First-principles data

In experiments on unstrained InGaO3 (P63/mmc), the volume is 11.42 Å³/atom (diffraction). According to PET-OMat-S (machine-learned potential), hexagonal InGaO3 (P63/mmc) (-2.25% uniaxial strain along [11-20]) has a volume of 12 Å³ per atom.
According to HSE06 hybrid DFT, MoAu2Cu (P4/mmm) has a volume of 15 Å³ per atom.
According to GAM, MgHg4SeTe4 (Imm2) (under 4 GPa) has a volume of 33 Å³ per atom.
According to PBEsol+U, Zn6SnO8 (Fm-3m) has a volume of 11 Å³ per atom.
According to r2SCAN meta-GGA, PdAg (P-6m2) has a volume of 16 Å³ per atom.
At the PET-OMat-S+D3(BJ) (machine-learned potential) level, ordered In0.75Al0.25Sb (P-43m) shows a volume of 33 Å³ per atom.
According to HSE06 hybrid DFT, PdAuAgGa (I-4m2) has a volume of 16 Å³ per atom.
At the rVV10 level, CaMgVI6 (P312) shows a volume of 36 Å³ per atom.
At the HSE06 hybrid DFT level, BaMgIn3 (I-4m2) (+1% equibiaxial strain in (001)) shows a volume of 30 Å³ per atom.
At the r2SCAN meta-GGA level, HgAl4Sb4S (R3m) shows a volume of 29 Å³ per atom.
At the PET-OMAD-S (machine-learned potential) level, BaPb3Te4 (Cmmm) shows a volume of 36 Å³ per atom.
At the r2SCAN meta-GGA level, ordered Al0.75In0.25Se (Pm-3m) shows a volume of 22 Å³ per atom.
At the r2SCAN meta-GGA level, LuScO3 (P21/m) shows a volume of 12 Å³ per atom.
According to DFT (PBEsol), LaRu2Ge2 (I4/mmm) has a volume of 18 Å³ per atom.
According to r2SCAN meta-GGA, CaMgPt2Al (I-4m2) has a volume of 19 Å³ per atom.
In experiments on unstrained Al2O3 (C2/m), the volume is 9.37 Å³/atom (diffraction). At the r2SCAN meta-GGA level, theta-Al2O3 (C2/m) (-1% uniaxial strain along [010]) shows a volume of 9 Å³ per atom.
According to HSE06 hybrid DFT, K2CdGeS4 (I-4) has a volume of 28 Å³ per atom.
According to rVV10, Ta2AuSi (P4/mmm) has a volume of 17 Å³ per atom.
At the r2SCAN meta-GGA level, Na3PSe4 (Pmn21) shows a volume of 30 Å³ per atom.
When SiC (R3m) is measured, the volume is 10.33 Å³/atom (diffraction). At the rev-vdW-DF2 level, SiC (Ama2) shows a volume of 11 Å³ per atom.
At the HSE06 hybrid DFT level, HfZrCO (R3m) shows a volume of 13 Å³ per atom.
According to DFT (PBEsol), Zn4SnS3Se2 (Imm2) has a volume of 18 Å³ per atom.
According to HSEsol, NbGa (Cmcm) has a volume of 16 Å³ per atom.
When HfSiO4 (I41/amd) is measured, the volume is 10.73 Å³/atom (diffraction). According to DFT-LDA, hafnon (HfSiO4) has a volume of 10 Å³ per atom.